DFT results

Q: What does SevenNet-l3i5 (machine-learned potential) give for Hf2Rh2Zn (Immm) (remark: without LO-TO splitting)?
A: The top optical phonon is 245 cm⁻¹.

Q: What does DFT (r2SCAN) give for ordered Mg0.5Hg0.5S (P3m1, no. 156)?
A: The lowest optical phonon at the zone centre (negative if imaginary) is 47.92 cm⁻¹.

Q: What does N12 give for La2Rh4PtBi3 (P-4m2, no. 115)?
A: The volume is 22 Å³ per atom.

Task: estimate the DFT-PBEsol result for CaCo2AsP (I4mm).
Answer: net moment 0.2 μB per atom

Q: What does MACE-MPA-0 (machine-learned potential) give for ZrMnGaC (P-6m2, no. 187)?
A: The shear modulus (Hill average) is 55.16 GPa, the Young's modulus (Hill average) is 140.8 GPa, the elastic constant C11 is 169.1 GPa, the elastic constant C12 is 62.02 GPa, the elastic constant C13 is 85.62 GPa and the elastic constant C33 is 139.6 GPa.

Q: What does DFT-PBEsol give for Co4Ga3Al (R-3m)?
A: The energy of formation is -0.4 eV per atom.

Task: estimate the HISS result for Ta6W5Ru (Immm).
Answer: computed band gap 0.0 eV

Task: estimate the PET-OMAD-S (machine-learned potential) result for MgZrGa6 (Cm, no. 8).
Answer: volume 17 Å³ per atom

Q: What does DFT-PBEsol give for CaLaGdCu6 (P6/mmm, no. 191)?
A: The volume is 19 Å³ per atom.

Task: estimate the DFT-PBEsol result for BaMg5Ni2 (Immm, no. 71) (in the unit cell of BaMg5Au2).
Answer: density of states within about 0.2 eV of the Fermi level 0.655 states/eV per atom

Q: What does DFT (r2SCAN) give for Mg2AsP7 (P1)?
A: The computed smallest direct gap is 0.828 eV.

Q: What does PBEsol+D3(BJ) give for C10H6Cl2N2S2 (P-1, no. 2) (at 2 GPa)?
A: The mean electron mass is 0.70 electron masses.

Q: What does DFT (r2SCAN) give for NbW8 (I4/mmm, no. 139)?
A: The lattice constant a is 9.557 Å, the lattice constant c is 3.186 Å, the density is 17.85 g/cm³ and the mean distance to the nearest neighbour is 2.739 Å.

Q: What does AM05 give for MgAg2TiSe4 (I-4, no. 82)?
A: The hole mass (harmonic mean over directions) is 0.919 m_e.

Q: What does GFN1-xTB (tight binding) give for Ga3Al5P7As (R3m, no. 160) (+1.5% (0001) biaxial strain)?
A: The energy relative to the unstrained cell is 4.415 meV/atom and the mean in-plane stress, positive in tension is 2.116 GPa.

Task: estimate the vdW-DF3-opt2 result for rock salt LaN (at 3 GPa).
Answer: volume 18 Å³ per atom
In the lab, LaN (Fm-3m) at ambient pressure shows a volume of 18.30 Å³/atom (diffraction).